First-principles data

crystal	symmetry	case	theory	remark	result	experimental value
ordered Mg0.25Cd0.75S0.5Se0.5	Amm2	ε_biax = -2.4% in the (010) plane	PBEsol	-	lattice constant a 4.085 Å; lattice constant b 8.566 Å; lattice constant c 11.50 Å; density 4.816 g/cm³; mean distance to the nearest neighbour 2.506 Å; shortest distance from Se to its first shell of neighbours 2.543 Å	-
Pd12Sn3Sb	Pmm2	-	r2SCAN	-	density of states within about 0.4 eV of the Fermi level 0.414 states/eV per atom	-
Hf3Sn3N8	P-6	-	r2SCAN	doubtful	hole mass (harmonic mean over directions) 1.269 m_e	-
LaYSc2O6	Fm-3m	-	PBEsol	-	energy of formation -3.31 eV/atom	-
In2CS	R3m	ε_biax = -2% in the (0001) plane	PBEsol	-	energy relative to the unstrained cell 10.07 meV/atom; mean in-plane stress, positive in tension -3.945 GPa	-
ordered W0.5Mo0.5N	P-3m1	+3% biaxial (0001) strain at constant perpendicular cell length	r2SCAN	-	density of states within about 0.2 eV of the Fermi level 0.460 states/eV per atom; mean Fermi velocity 6.952 10⁵ m/s	-
Pb2SiSe4	P21/c	+0.75% biaxial strain in the (001) plane	PBEsol	-	volume 28.1 Å³/atom	unstrained Pb2SiSe4 (P21/c): volume = 27.97 Å³/atom (diffraction)
SrBiNO2	I4/mcm	-	LDA	doubtful	density of states within about 0.4 eV of the Fermi level 0.415 states/eV per atom	-
In2GeSiO7	C2/m	C2/m-type order, 100% pairs of dissimilar atoms	MACE-MPA-0 (machine-learned potential)	-	bulk modulus 127 GPa	-
wurtzite GaP	-	ε_biax = +1.5% in the (0001) plane	LDA	-	mean electron mass 0.16 m_e	GaP (F-43m): electron mass = 0.25 m_e (n-type, cyclotron mass, B along [100], pulsed-field cyclotron resonance)
Ge5C3	P-43m	-	r2SCAN	-	Vickers hardness (empirical estimate) 16.23 GPa; longitudinal speed of sound in a polycrystal 6.978 km/s; transverse speed of sound in a polycrystal 4.322 km/s; elastic Debye temperature 583.2 K	-
tetragonal BaTiO3	-	+1% uniaxial strain parallel to [001]	PBEsol	-	volume 12.9 Å³/atom	unstrained BaTiO3 (P4mm): volume = 12.86 Å³/atom (diffraction)
Zr6GaSn	P-6m2	-	PBE	-	energy of formation -0.33 eV/atom	-
La4AgAlSn2	C2/m	-	PET-OMAD-S (machine-learned potential)	-	volume 27.1 Å³/atom	-
TiSiO4	P2	+1.5% shear strain between [100] and [001]	WC	doubtful	mean electron mass 4.85 m_e	-
SnO	Cmc21	-	rev-vdW-DF2	-	hole mass (harmonic mean over directions) 0.878 m_e	-
NiPt3GeSi3	Pm	ε_biax = -1.2% in the (010) plane	PBE	-	longest distance from Ni to its first shell of neighbours 2.965 Å; strain normal to the (010) plane 1.341 %	-
MoPI	P-6m2	P = 1.5 GPa	rev-vdW-DF2	-	density of states within about 0.2 eV of the Fermi level 0.767 states/eV per atom	-
Zr2Ti3N5	Immm	-	PET-OMat-S (machine-learned potential)	-	energy of formation -1.75 eV/atom	-
CsAuTe	Pmma	-3.6% biaxial strain in the (001) plane, other dimensions held	PBEsol	without LO-TO splitting	top optical phonon 206 cm-1	-
WMo2S6	-	two-dimensional structure, in-plane strain: +2.4%, biaxial	HSE06@PBE	-	ionization energy 5.95 eV	-
CSi3	R3m	-	PET-OMat-S (machine-learned potential)	-	lowest optical phonon at the zone centre (negative if imaginary) 153.5 cm⁻¹	-
KMgBi	P4/nmm	-	PBEsol	-	calculated smallest direct gap 0.531 eV	band gap = 0.02 eV (single crystal, 5.2 K, scanning tunnelling spectroscopy)
CoPtAl2	P4/mmm	-	LAK	doubtful: it includes the strain energy of another functional's geometry	energy of formation -0.74 eV/atom	-